Computed values

[PET-OMat-S (machine-learned potential)] YSc3Sb3Te in Immm, Immm order with 50% unlike pairs: isotropic aggregate VS = 2.418 km s⁻¹, θD from elastic constants = 268.0 K
[MACE-MPA-0+D3(BJ) (machine-learned potential)] Ca2CrTaO6 in #12: incompressibility = 176 GPa
[r²SCAN+rVV10] CaRuIn in #62: mean atomic volume = 22 Å^3/atom
[HSE06] GaAl4N5 in #87, -4.5% uniaxial strain along [100], other dimensions held: electron band mass = 0.39 m0
[GFN1-xTB (tight binding)] Pb3CdSe4 in Amm2, at 3 GPa: mean atomic volume = 24 Å^3/atom
[MGGAC] Lu4ZrAg5 in #123: density of electronic states g(E) within roughly 0.2 eV on either side of the Fermi level = 0.788 states/eV per atom
[HSE06] hexagonal WC, +2.4% uniaxial strain along [1-100]: theoretical band-gap energy = 0.0 eV [lab value: unstrained WC (P-6m2): band gap = 0 eV (a metal, no gap)]
[r²SCAN] fcc Fe in Fm-3m: density = 7.645 g/cm3, average nearest-neighbor distance ⟨dNN⟩ = 2.579 Å, lattice constant a = 3.647 Å, mean distance between the iron site and the 12 closest atoms = 2.579 Å [lab value: density = 7.65 g/cm³ (γ, fcc, high-temperature phase), a = 3.63 Å (γ, fcc, phase stable above 906 C)]
[SCAN] bcc Ar (remark: doubtful): hole effective mass (harmonic mean over directions) = 3.687 m0
[AM05] wurtzite ZnTe in #186, +1.5% biaxial strain in the (11-20) plane: electron band mass = 0.08 m0 [lab value: unstrained ZnTe (F-43m): electron mass = 0.12 m_e (weighted average over directions)]
[r²SCAN] Ba2Sc2P2O in #139: density of electronic states g(E) within roughly 0.2 eV on either side of the Fermi level = 0.559 states/eV per atom
[r²SCAN] Sc4ZrCd5 in #123: incompressibility = 78 GPa
[r²SCAN+SOC] SrCd2YTe4 in #10: ΔEf = -1.1 eV per atom
[GGA-PBEsol] NaCl-type SnS: Hill shear modulus = 31.27 GPa, modulus of elasticity (Hill average) = 79.95 GPa, single-crystal elastic constant C11 = 151.6 GPa, single-crystal elastic constant C12 = 14.36 GPa, single-crystal elastic constant C44 = 17.32 GPa, ν_VRH = 0.278 [lab value: SnS (Pnma): shear modulus = 23.1 GPa (at room temperature, from the speeds of sound, on a sintered polycrystal), Young's modulus = 39.6 GPa (ultrasonic pulse echo), Poisson's ratio = 0.251 (polycrystal, 97% dense, ultrasonic longitudinal and transverse speeds)]
[PET-MAD-S 1.6 (machine-learned potential)] Ca4HgPb2 in #166: single-crystal elastic constant C44 = 22.70 GPa, ν_VRH = 0.206, aggregate compressional wave velocity VP = 3.289 km s⁻¹, isotropic aggregate VS = 2.002 km s⁻¹, θD from elastic constants = 207.3 K
[HSE06] CoPdB2 in #26: theoretical band-gap energy = 0.0 eV